* cubic HgTe (space group F-43m): GGA-PBEsol lattice constant a 6.517 Å, density 7.874 g/cm³, mean distance to the nearest neighbour 2.822 Å [experiment: a = 6.43 Å (zincblende, 298 K), density = 8.1 g/cm³]
* TiNb2N3 (space group P-6m2): GGA-PBEsol (remark: without LO-TO splitting) highest zone-center phonon 633 cm-1
* cubic Rb2S, +1.6% (001) biaxial strain, out-of-plane dimension fixed: MS2 (remark: doubtful) hole mass (harmonic mean over directions) 3.586 m_e
* magnesite (MgCO3) (space group R-3c): GGA-PBEsol lowest optical phonon at the zone centre (negative if imaginary) 213.2 cm⁻¹, mean lattice thermal conductivity at 300 K 15.89 W/(m K), lattice thermal conductivity across the c axis at 300 K 15.90 W/(m K), lattice thermal conductivity along the c axis at 300 K 15.86 W/(m K), mean lattice thermal conductivity at 300 K with a single isotope of each element 16.23 W/(m K) [experiment: thermal conductivity = 5.84 W/(m K) (magnesite, 293 K), thermal conductivity = 7.95 W/(m K) (polycrystal, 99% dense, 308 K, measured on a machined disk), thermal conductivity = 5.83 W/(m K) (magnesite)]